monoclinic BaSn2O3 (C2/c, #15), sulfur incorporated on the oxygen sublattice (S(O)) (site 2 of 2), 1 in 18 by HISS -> calculated largest energy gap near the Fermi level 1.880 eV, calculated highest occupied to lowest unoccupied eigenvalue gap 1.880 eV
InAl3As4 (P-4m2), Ge substituting for As (site 1 of 5), 3.12% Ge by HISS -> calculated largest energy gap near the Fermi level 1.116 eV, calculated highest occupied to lowest unoccupied eigenvalue gap 0.000 eV, largest local spin magnetic moment μ_spin 0.266 μ_B
monoclinic YCrO4F (C2/m, #12), nitrogen incorporated on the oxygen sublattice (N(O)) (site 1 of 3), 1 in 16 by HSE06 -> calculated largest energy gap near the Fermi level 2.187 eV, calculated highest occupied to lowest unoccupied eigenvalue gap 2.187 eV, total magnetization of the cell 1 μ_B, largest local spin magnetic moment μ_spin 0.670 μ_B
monoclinic RbFeSe2 (C2/c, #15), neutral vacant iron site (Va(Fe)), 32-atom cell by r²SCAN+rVV10 -> calculated largest energy gap near the Fermi level 0.339 eV, calculated highest occupied to lowest unoccupied eigenvalue gap 0.210 eV
orthorhombic AgCNS (Pnnm, #58), selenium incorporated on the nitrogen sublattice (Se(N)), 12.5% Se by HSE06 -> calculated largest energy gap near the Fermi level 1.943 eV, calculated highest occupied to lowest unoccupied eigenvalue gap 1.943 eV, total magnetization of the cell 1 μ_B, largest local spin magnetic moment μ_spin 0.373 μ_B [observed: AgCNS (C2/c): band gap = 3.4 eV (powder, nanostructure, diffuse reflectance)]
monoclinic Ca2AlBiO6 (P21/c, #14), antimony incorporated on the bismuth sublattice (Sb(Bi)), 1 in 4 by BEEF-vdW -> calculated largest energy gap near the Fermi level 2.053 eV, calculated highest occupied to lowest unoccupied eigenvalue gap 2.053 eV
mullite-type Bi2Al4O9, ruthenium incorporated on the bismuth sublattice (Ru(Bi)), 1 in 4 by HSE06 -> calculated largest energy gap near the Fermi level 2.240 eV, calculated highest occupied to lowest unoccupied eigenvalue gap 2.240 eV, total magnetization of the cell 1 μ_B, largest local spin magnetic moment μ_spin 0.644 μ_B
tetragonal Zn2GeTe4 (I-42m, #121) by LDA -> calculated largest energy gap near the Fermi level 0.572 eV, calculated highest occupied to lowest unoccupied eigenvalue gap 0.572 eV
tetragonal ordered Mg0.125Cd0.75Zn0.125S (P-42m, #111), neutral vacant sulfur site (Va(S)) (next to 3 Cd and 1 Mg), 32-atom cell by HSE06 -> calculated largest energy gap near the Fermi level 2.354 eV, calculated highest occupied to lowest unoccupied eigenvalue gap 2.354 eV
monoclinic Zn2Ti3O8 (C2/m, #12), antimony incorporated on the zinc sublattice (Sb(Zn)), 1 in 4 by HSE06 (remark: doubtful: two programs disagree under PBEsol) -> calculated largest energy gap near the Fermi level 1.322 eV, total magnetization of the cell 1 μ_B, largest local spin magnetic moment μ_spin 0.359 μ_B
anti-B-sesquioxide-type magnesium nitride (C2/m, #12) by HSE06 -> calculated largest energy gap near the Fermi level 2.664 eV, calculated highest occupied to lowest unoccupied eigenvalue gap 2.664 eV [observed: Mg3N2 (anti-bixbyite, Ia-3): band gap = 2.8 eV]
cubic MgZrRhIn (F-43m, #216), neutral magnesium antisite on the zirconium site (Mg(Zr)), 32-atom cell by SCAN+rVV10 (remark: doubtful: the moment doesn't fit the electron count, so bands are partly filled on this k-mesh) -> calculated largest energy gap near the Fermi level 0.451 eV, calculated highest occupied to lowest unoccupied eigenvalue gap 0.000 eV
monoclinic Mg2Cd4Se3Te3 (Cm, #8), neutral vacant magnesium site (Va(Mg)) (next to 3 Se and 1 Te), 36-atom cell by r²SCAN -> calculated largest energy gap near the Fermi level 1.407 eV, calculated highest occupied to lowest unoccupied eigenvalue gap 0.000 eV
monoclinic Pb4Cd3S7 (Cm, #8) by GGA-PBEsol -> calculated largest energy gap near the Fermi level 0.579 eV, calculated highest occupied to lowest unoccupied eigenvalue gap 0.579 eV
trigonal KAg3CdC6N6 (P312, #149) by HSE06 -> calculated largest energy gap near the Fermi level 3.950 eV, calculated highest occupied to lowest unoccupied eigenvalue gap 3.950 eV
rhombohedral MgLa2GeO6 (R-3, #148) by GGA-PBEsol -> calculated largest energy gap near the Fermi level 4.399 eV, calculated highest occupied to lowest unoccupied eigenvalue gap 4.399 eV